DFT results

formula & space group & case & theory & remark & result & measured \\
\hline
AsGa3NP & P3m1 & pressurized to 15 GPa & GGA-PBEsol & doubtful & Drude plasma frequency for light polarized along c 1.365 eV; ρλ along the c-axis 127.7 10⁻¹⁶ Ω m² & - \\
S4Te2Zr3 & P-3m1 & +1% (0001) biaxial strain, out-of-plane dimension fixed & rVV10 & - & DOS within ~0.2 eV of EF 0.272 states/eV per atom; strain energy 1.921 meV per atom; mean biaxial stress (tension positive) 1.241 GPa & - \\
AsN3Y4 & Pm-3m & - & r²SCAN & - & average volume per atom 17.4 Å³ per atom & - \\
indium phosphide & P4_2/mnm & - & GGA-PBEsol & - & average volume per atom 26.8 Å³ per atom & InP (F-43m): volume 25.03 Å³/atom (diffraction) \\